First-principles data

| Crystal | Symmetry | System | Method | Remark | Result | expt. |
|---|---|---|---|---|---|---|
| PdCuSn$_2$ | No. 164 | - | PET-OMat-S (machine-learned potential) | - | shear modulus (VRH average) 21.20 GPa; VRH-averaged elastic modulus E 58.82 GPa; C$_{11}$ 102.7 GPa; C$_{12}$ 85.47 GPa; C$_{13}$ 69.72 GPa; C$_{33}$ 129.4 GPa | - |
| cooperite (PtS) | - | - | HSE06@PBE | - | calculated direct band gap 1.572 eV | optical gap = 0.8 eV (298 K) |
| OsTe2 | Pa-3 | - | MS2 | doubtful | density of states N(E) averaged over approximately E$_F$ ± 0.4 eV 0.092 states/eV per atom | - |
| diamond cubic Sn | - | uniaxially strained by +1% along [111] | PW91+SOC | - | density of states N(E) averaged over approximately E$_F$ ± 0.2 eV 0.071 states/eV per atom | - |
| MgZnO$_2$ | No. 123 | - | DFT (PBEsol) | - | incompressibility 174 GPa | - |
| LiBaAs | No. 187 | - | HSE06@PBE | - | calculated direct band gap 1.236 eV | - |
| bct In | - | - | r2SCAN meta-GGA | - | V/N 26.3 A^3/atom | volume = 26.14 Å³/atom (diffraction) |
| AlB2-type VB$_2$ | No. 191 | - | MS2 | - | density of states N(E) averaged over approximately E$_F$ ± 0.4 eV 0.375 states/eV per atom | - |
| GeSi3 | P-4m2 | - | r2SCAN meta-GGA | - | V/N 20.7 A^3/atom | - |
| cubic RhNaRb2F6 | #225 | on the lattice of K2NaRhF6 | GW (G0W0 from PBE) | - | calculated E$_{gap}$ 5.72 eV | - |
| delafossite CuRhO2 | R-3m | - | DFT (PBEsol) | - | average electron effective mass 0.53 m_0 | - |
| L12 Zr$_3$Al | - | at 2 GPa | DFT (PBEsol) | - | room-temperature resistivity 30.2 μΩ·cm | Zr3Al (Pm-3m) at ambient pressure: resistivity = 93 μΩ cm (293 K) |
| rock-salt ScS | - | +3% (111) biaxial strain | r2SCAN meta-GGA | without LO-TO splitting | highest Γ-point phonon frequency 298 cm^-1 | - |
| CuRh$_3$ | No. 221 | - | DFT (PBEsol) | - | calculated density 11.79 g/cc; mean distance to the closest neighbouring atom 2.647 Å; unit-cell parameter a 3.743 Å; average bond length from Rh to its 12 closest atoms 2.647 Å; average bond length from Cu to its 12 closest atoms 2.647 Å | - |
| BaCd$_2$P$_2$ | No. 164 | - | DFT-LDA | - | enthalpy of formation -0.64 eV/atom | - |
| rock-salt AgBr | No. 225 | - | DFT (PBEsol) | - | longitudinal acoustic velocity (polycrystalline average) 3.125 km/s; transverse sound velocity v$_t$ of the polycrystalline aggregate 1.244 km/s; Θ$_D$ (elastic) 147.9 K | longitudinal speed of sound = 3.06 km/s (low temperature, LA phonon velocity near zone centre), Debye temperature = 144 K |